First-principles data

Crystal; Space group; Case; Theory; Remark; Result; experimental value
YScO3; #161; -; DD-r2SCANH; -; computed minimum direct band gap 7.082 eV; -
YInSiGeO7; P1; -; HSE; -; average volume per atom 12.9 Å^3/atom; -
CrSb2; #140; -; PBEsol+SOC; -; "average DOS within approximately ±0.4 eV of the Fermi level 0.753 states/eV per atom; largest local magnetic moment (spin contribution) 2.664 μ_B; magnitude of the largest atomic orbital magnetic moment 0.011 μ_B"; CrSb2 (Pnnm): ordered moment 1.94 μB (for Cr, by neutron diffraction)
LaGdLu2Co4Si4; Imm2; -; GGA-PBEsol; -; average volume per atom 17.0 Å^3/atom; -
Ti2NP; #160; in the unit cell of Ti2NAs; LDA; -; "average DOS within approximately ±0.2 eV of the Fermi level 0.156 states/eV per atom; mean carrier speed at the Fermi energy 3.673 10⁵ m/s"; -
LiMgAlO3; #44; -; GGA-PBEsol; without LO-TO splitting; highest phonon wavenumber at q = 0 (without LO–TO splitting) 637 cm-1; -
LuMoO4Cl; #2; (001) plane strained biaxially by +2%; r²SCAN; -; static relative permittivity 9.6; -
Pb2MgSnSe4; #10; -; GGA-PBEsol; without LO-TO splitting; highest phonon wavenumber at q = 0 (without LO–TO splitting) 184 cm-1; -